{"compound": "ordered Ga₀.₃₇₅Al₀.₆₂₅P", "space_group": "No. 38", "system": "neutral P monovacancy (VP) (site 6 of 6), 32-atom cell", "method": "DD-r2SCANH", "calculated highest occupied to lowest unoccupied eigenvalue gap [eV]": 0.000, "largest local spin magnetic moment μ_spin [μB]": 0.063}
{"compound": "ZnMoO4", "space_group": "C2/m", "system": "N substituting for O (site 3 of 5), 1 in 16", "method": "BEEF-vdW", "net spin magnetisation per cell [μB]": 0.999, "largest local spin magnetic moment μ_spin [μB]": 0.570}
{"compound": "AgSb2Te4", "space_group": "R-3m", "system": "sheet, 1 layer", "method": "optB88-vdW", "formation energy from the elements [eV/atom]": -0.02}
{"compound": "La₂Pd₄ZnAl₃", "space_group": "No. 21", "system": "neutral La monovacancy (VLa), 30-atom cell, from the pure elements", "method": "SCAN+rVV10", "remark": "doubtful: it includes the strain energy of another functional's geometry", "energy of formation [eV]": 4.14}
{"compound": "dihafnium nitride (001)", "space_group": "No. 58", "system": "6.4 Å film", "method": "LDA+SOC", "remark": "doubtful: it includes the strain energy of another functional's geometry", "E_surf [J m-2]": 2.72}
{"compound": "barium pyroselenite", "space_group": "No. 15", "system": "neutral O monovacancy (VO) (site 3 of 3), 32-atom cell", "method": "PBE0", "calculated largest Eg near the Fermi energy [eV]": 3.972, "calculated highest occupied to lowest unoccupied eigenvalue gap [eV]": 3.972}
{"compound": "TlHBr2", "space_group": "I4/mcm", "method": "HISS", "calculated min. direct gap [eV]": 3.699, "harmonic mean of the directional hole effective masses [mₑ]": 0.583}
{"compound": "V₃B₃C (001)", "space_group": "No. 63", "system": "4.4 Å film", "method": "r2SCAN+D3(BJ)", "calculated energy band gap [eV]": 0.00}
{"compound": "BaMg₆Ga₄", "space_group": "No. 187", "system": "neutral Ga monovacancy (VGa) (9-fold site), 33-atom cell, from the pure elements", "method": "MACE-MPA-0 (machine-learned potential)", "energy of formation [eV]": 1.25}
{"compound": "In₂NAs", "space_group": "No. 1", "system": "neutral As monovacancy (VAs) (site 1 of 3), 24-atom cell, from the pure elements", "method": "DFT-PBEsol", "remark": "doubtful: it includes the strain energy of another functional's geometry", "energy of formation [eV]": 1.10}
{"compound": "CsZn4As3", "space_group": "P4/mmm", "method": "r2SCAN+SOC", "calculated highest occupied to lowest unoccupied eigenvalue gap [eV]": 0.106}
{"compound": "FeIrPt₆ (100)", "space_group": "No. 139", "system": "7.7 Å film", "method": "DFT-HSE06", "remark": "doubtful: it includes the strain energy of another functional's geometry", "E_surf [J m-2]": 2.32}
{"compound": "ordered Cd₀.₂Zn₀.₈S (100)", "space_group": "No. 44", "system": "3.8 Å film", "method": "PET-MAD-S 1.6 (machine-learned potential)", "E_surf [J m-2]": 0.42}
{"compound": "CaPdPtGe₂", "space_group": "No. 129", "method": "SG4", "electronic density of states near the Fermi level (within about 0.2 eV) [states/eV per atom]": 0.452}
{"compound": "Tl₂SeBr₆ (101)", "space_group": "No. 87", "system": "11.8 Å film", "method": "GAM", "ionisation energy [eV]": 6.46}
{"compound": "tetradymite-type Sb₂SeTe₂", "system": "Ge-on-Te substitution (GeTe), 1 in 14", "experimental value": "undoped Sb2SeTe2 (R-3m): band gap = 0.34 eV (296 K, optical transmission)", "method": "PBEsol+D3(BJ)", "calculated largest Eg near the Fermi energy [eV]": 0.258}